Simulation summary

- ordered Ga0.5Al0.5As (space group P3m1): r2SCAN volume 23 Å³ per atom
- Hg2GaBC2 (space group P-6m2): PBEsol volume 15 Å³ per atom
- Ag2PbGeS4 (space group Ama2): PBEsol volume 22 Å³ per atom
- SnSi2CGe2 (space group P3m1), +1% biaxial strain in the (0001) plane: r2SCAN+SOC volume 20 Å³ per atom
- MnP-type zirconium monotelluride, -0.5% uniaxial strain along [100]: PBE volume 25 Å³ per atom; vs experimental value: unstrained ZrTe (Pnma): volume = 24.20 Å³/atom (293 K, diffraction)
- ordered Mg0.5Zn0.5O (space group P3m1), +0.8% uniaxial strain along [0001]: PBE volume 12 Å³ per atom
- Sn2Si3GeN8 (space group Pm): PBEsol volume 12 Å³ per atom
- ZnMg6S7 (space group I-4m2): LDA volume 21 Å³ per atom
- CdZnGa4O8 (space group F-43m), at 10 GPa: PBEsol volume 10 Å³ per atom
- face-centered cubic platinum, -0.8% biaxial strain in the (001) plane: PET-OMAD-S (machine-learned potential) volume 15 Å³ per atom; vs experimental value: unstrained Pt (Fm-3m): volume = 15.09 Å³/atom (diffraction)
- ordered Cd0.5Zn0.5GeO2 (space group P4mm), at 3 GPa: optB88-vdW volume 14 Å³ per atom
- Cd6Te5Se (space group P31m): SevenNet-l3i5 (machine-learned potential) volume 35 Å³ per atom
- Pt2Ir (space group Immm), +2% biaxial strain in the (001) plane: PET-OMAD-S (machine-learned potential) volume 15 Å³ per atom
- ordered Zr0.375Ti0.625Si (space group Pmm2), at 2 GPa: r2SCAN volume 16 Å³ per atom
- Pd3PtCo3W (space group P-4m2): EAM (force field) volume 14 Å³ per atom
- Zr2InRbO6 (space group I-42m), at 4 GPa: MACE-MPA-0+D3(BJ) (machine-learned potential) volume 13 Å³ per atom
- Sr2HfTiO6 (space group P4/mmm), at 12 GPa: PET-MAD-S 1.6 (machine-learned potential) volume 12 Å³ per atom
- TiMoPt2Ni2 (space group C2/m), -1% biaxial strain in the (001) plane: PBE volume 14 Å³ per atom
- SnZrSr2O6 (space group P4/m), +2% biaxial strain in the (001) plane: MACE-MPA-0+D3(BJ) (machine-learned potential) volume 14 Å³ per atom
- Zn6SSe5 (space group Cm): LDA volume 21 Å³ per atom
- Pt2In3Ga (space group P-4m2), +1% uniaxial strain along [100]: MACE-MPA-0 (machine-learned potential) volume 22 Å³ per atom
- SnPbTe2 (space group P4/mmm), +0.8% uniaxial strain along [001]: PBEsol volume 33 Å³ per atom
- PbBaPI (space group Pmm2), at 1 GPa: PBE volume 46 Å³ per atom
- CuNi2Co2 (space group R-3m), +1.5% biaxial strain in the (0001) plane: EAM (force field) volume 11 Å³ per atom